First-principles data

At the PBE+D3(BJ) level, Mo<sub>2</sub>S<sub>3</sub>Se (Pmn2<sub>1</sub>) shows an average volume per atom of 18 Å³/atom.

According to rVV10, WMoSe<sub>4</sub> (P-6m2) has an average volume per atom of 21 Å³/atom.

According to rev-vdW-DF2, WAsBr (P-6m2) (at 1 GPa) has an average volume per atom of 19 Å³/atom.

When Sc2O3 (Ia-3) is measured, the volume is 11.92 Å³/atom (diffraction). According to GGA-PBEsol, Sc<sub>2</sub>O<sub>3</sub> (R-3m) has an average volume per atom of 21 Å³/atom.

In experiments on unstrained WN (P-6m2), the volume is 10.23 Å³/atom (diffraction). According to AM05, δ-WN (P-6m2) (biaxially strained by -2.25% in the (0001) plane) has an average volume per atom of 10 Å³/atom.

At the SevenNet-l3i5 (machine-learned potential) level, InGaN2 (P3m1) shows an average volume per atom of 14 Å³/atom.

At the GGA-PBEsol level, Ni3Sn2Sb2 (C2/m) shows an average volume per atom of 18 Å³/atom.

When unstrained FePt (P4/mmm) is measured, the volume is 13.80 Å³/atom (diffraction). At the DFT-LDA level, fct FePt (biaxially strained by +0.5% in the (001) plane) shows an average volume per atom of 13 Å³/atom.

At the GGA-PBE level, B13C2 (R-3m) (+1.5% biaxial strain in the (10-10) plane) shows an average volume per atom of 8 Å³/atom.

According to GFN1-xTB (tight binding), Al<sub>6</sub>P<sub>5</sub>As (P3m1) (at 3 GPa) has an average volume per atom of 21 Å³/atom.

Measurements on Cu (Fm-3m) find a volume of 11.58 Å³/atom (diffraction). According to GGA-PBE, hcp Cu (P6<sub>3</sub>/mmc) (initial structure: hcp) has an average volume per atom of 12 Å³/atom.

At the r²SCAN level, Pb<sub>4</sub>SnS<sub>3</sub>Se<sub>2</sub> (I4mm) (-0.5% uniaxial deformation along [100]) shows an average volume per atom of 27 Å³/atom.